Compound & Symmetry & System & measured & Method & Remark & Result \\
\hline
AuCoTi2 & P4/mmm & - & - & PBEsol+DMFT & - & largest lasting magnetic moment of any d shell in the paramagnetic regime 0.499 Bohr magnetons; largest instantaneous d-shell magnetic moment 1.658 Bohr magnetons; quasiparticle mass enhancement 1.475 \\
AlBiS & Cmc21 & - & - & vdW-DF2 & - & DOS within ~0.2 eV of EF 0.140 states/eV per atom \\
Mo5Ta2 & C2/m & - & - & r²SCAN & - & E_f -0.15 eV atom⁻¹ \\
CaFeGe2Ru & I-4m2 & - & - & GGA-PBEsol & - & DOS within ~0.2 eV of EF 0.751 states/eV per atom; spin polarization P close to the Fermi level -51.92 %; largest local spin magnetic moment μ_spin 1.785 Bohr magnetons; magnetocrystalline anisotropy per atom (positive favours an easy axis over an easy plane) 0.001 meV atom⁻¹; Ku 0.011 MJ/m³; M_orb for the most magnetic atomic species 0.056 Bohr magnetons \\
BrCl3GaNa & Cm & Cm order with 44% unlike pairs & - & GGA-PBEsol & doubtful & hole eff. mass (directional harmonic avg.) 1.986 m_e \\
Be5Fe & F-43m & - & - & WC & - & calculated Eg 0.00 eV \\
MoP2 & C2/m & - & MoP2 (Cmc21): bulk modulus = 238 GPa (equation-of-state fit to compression data) & MACE-MPA-0 (machine-learned potential) & - & bulk modulus 167 GPa \\
Mg2O5Zn3 & Imm2 & -4.5% biaxial strain in the (001) plane, other dimensions held & - & r²SCAN & doubtful & hole eff. mass (directional harmonic avg.) 0.971 m_e \\